First-principles data

crystal  symmetry  system  method  remark  result  observed
Zn5SSe4  R3m  -  r2SCAN  -  hole mass (harmonic mean over directions) 0.319 m_e  -
Zn2PCl  P-4m2  -  SevenNet-0 (machine-learned potential)  without LO-TO splitting  top optical phonon 304 cm⁻¹  -
Nb3MoO8  Cmmm  -3% biaxial strain in the (100) plane  r2SCAN  -  density of states within about 0.4 eV of the Fermi level 0.251 states/eV per atom; spin polarisation near the Fermi level -15.96 %; largest spin moment on one atom 1.892 μB; energy relative to the unstrained cell 44.31 meV/atom; mean in-plane stress, positive in tension -21.04 GPa  -
Mg2Pb  Fm-3m  +1.5% uniaxial strain along [001]  EAM (force field)  -  volume 30.6 Å³ per atom  unstrained Mg2Pb (Fm-3m): volume = 26.38 Å³/atom (293 K, diffraction)
15R-SiC  R3m  -0.75% biaxial strain in the (0001) plane  PET-OMat-S (machine-learned potential)  -  energy relative to the unstrained cell 2.182 meV/atom; mean in-plane stress, positive in tension -4.498 GPa  -
D022 Pd3In  -  starting from I4/mmm structure 2  PET-OMAD-S (machine-learned potential)  -  elastic constant C44 83.01 GPa; energy relative to the I4/mmm (form 1) structure -0.970 meV/atom; Poisson's ratio (Hill average) 0.360; longitudinal speed of sound in a polycrystal 4.441 km/s; transverse speed of sound in a polycrystal 2.079 km/s; elastic Debye temperature 278.6 K  -
Ga2AlAs3  Imm2, No. 44  +3% strain applied along the [010] axis  PBEsol  without LO-TO splitting  top optical phonon 348 cm⁻¹  -
Pd6SiGe2  P3  +0.8% biaxial strain in the (0001) plane  PBE  -  volume 15.2 Å³ per atom  -